formula  space group  case  method  result  experiment
silver tetrachloroaurate  C2/c  -  r2SCAN+D4  volume 24.6 Å³/atom  volume 24.88 Å³/atom (diffraction)
AuSbTe  C2/c  -  r2SCAN+rVV10, for its lowest face  surface energy 0.40 J/m²; ionisation energy of the face 4.88 eV  -
Ba7In3O2  Cmmm  (010) slab  DFT (r2SCAN)  surface energy 0.43 J/m2  -
K3PdHg2  Pnma  -  DFT (r2SCAN)  bulk modulus 13 GPa  -